Cs2KMnF6 (space group Fm-3m) by GGA-PBE -> spin moment at the Mn site 3.17 Bohr magnetons
zinc manganite (space group I4₁/amd, no. 141) by HSE06+D3 -> spin moment at the Mn site 3.29 Bohr magnetons
Mo₃Mn₂O₈ (space group P6₃mc, no. 186) by PBE0 -> spin moment at the Mn site 4.20 Bohr magnetons, spin moment at the Mo site 0.00 Bohr magnetons [observed: ordered moment 4.2 μB (for Mn, 2 K, neutron powder diffraction)]
manganese aluminate spinel by r²SCAN+rVV10 -> spin moment at the Mn site 3.94 Bohr magnetons [observed: ordered moment 3.91 μB (cubic, for Mn, 4.2 K)]
cubic potassium manganese fluoride by r²SCAN -> spin moment at the Mn site 4.20 Bohr magnetons [observed: ordered moment 5 μB (perovskite, for Mn)]
alpha-manganese sulfide (space group Fm3̄m, no. 225) by AM05 -> spin moment at the Mn site 2.98 Bohr magnetons [observed: ordered moment 5 μB (α, for Mn, 4.2 K)]
CdI2-type manganese(II) iodide by LDA -> spin moment at the Mn site 4.22 Bohr magnetons [observed: ordered moment 4.6 μB (CdI2 type, for Mn, helimagnetic phase)]
rutile-type manganese(II) fluoride by GGA-PBEsol -> spin moment at the Mn site 4.11 Bohr magnetons [observed: ordered moment 5 μB (rutile, for Mn)]
BaMn2As2 (space group I4/mmm) by PBE+U -> spin moment at the Mn site 4.33 Bohr magnetons [observed: ordered moment 3.9 μB (ThCr2Si2 type, for Mn)]
Mn₅Si₃O₁₂ garnet by vdW-DF-cx -> spin moment at the Mn site 4.25 Bohr magnetons
MnNa₂Ge₂Se₆ (space group I4/mcm, no. 140) by vdW-DF2 -> spin moment at the Mn site 4.16 Bohr magnetons
Ta₂Mn₃O₈ (space group I4₁/a, no. 88) by GGA-PBEsol -> spin moment at the Mn site 4.01 Bohr magnetons
Mn₃Sm₂Sb₄S₁₂ (space group C2/m, no. 12) by GGA-PBE (remark: 4f moments left out) -> spin moment at the Mn site 4.09 Bohr magnetons
MnPt (space group P4/mmm) by revPBE+D3 -> spin moment at the Mn site 3.62 Bohr magnetons [observed: ordered moment 4.3 μB (for Mn, atomically ordered)]
manganese phosphorus trisulfide (space group C2/m, no. 12) by AM05 (remark: it relaxed far from the starting structure) -> spin moment at the Mn site 4.08 Bohr magnetons [observed: ordered moment 4.43 μB (monoclinic layered, antiferromagnetic, for Mn, neutron powder diffraction)]
MnPSe3 (space group R-3) by vdW-DF-cx -> spin moment at the Mn site 4.15 Bohr magnetons [observed: ordered moment 4.666 μB (layered rhombohedral, powder, for Mn, 15 K, neutron magnetic PDF)]
Mn3Si (space group Fm-3m) by r²SCAN+rVV10 -> spin moment at the Mn site 3.04 Bohr magnetons [observed: ordered moment 0.19 μB (DO3, for Mn, A,C site)]
spinel V₂MnO₄ by revPBE -> spin moment at the Mn site 3.77 Bohr magnetons, spin moment at the V site 1.42 Bohr magnetons [observed: ordered moment 4.2 μB (for Mn, roughly, at 5 K, by neutron diffraction, on a powder), ordered moment 1.3 μB (for V, roughly, at 5 K, by neutron diffraction, on a powder)]
alpha-manganese(II,III) oxide by rVV10 -> spin moment at the Mn site 3.70 Bohr magnetons [observed: ordered moment 3.17 μB (hausmannite, for Mn, 29 K, octahedral B' site)]
Heusler GaMnRu₂ (space group Fm3̄m, no. 225) by r²SCAN+D3 -> spin moment at the Mn site 2.97 Bohr magnetons
MnPb₂O₄ (space group P4̄2₁c, no. 114) by revPBE+D3 -> spin moment at the Mn site 2.35 Bohr magnetons
NiMn (space group P4/mmm, no. 123) by r²SCAN -> spin moment at the Mn site 3.78 Bohr magnetons, spin moment at the Ni site 1.01 Bohr magnetons [observed: NiMn (CuAu (L1_0) type, P4/mmm): ordered moment 4 μB (for Mn, 77 K, neutron diffraction)]
pyrite-type manganese diselenide (space group Pa3̄, no. 205) by revPBE -> spin moment at the Mn site 4.15 Bohr magnetons [observed: ordered moment 5 μB (pyrite, for Mn)]
half-Heusler SnPtMn by PBE0 -> spin moment at the Mn site 4.37 Bohr magnetons [observed: ordered moment 3.52 μB (cubic half-Heusler, for Mn, 2 K, powder neutron diffraction)]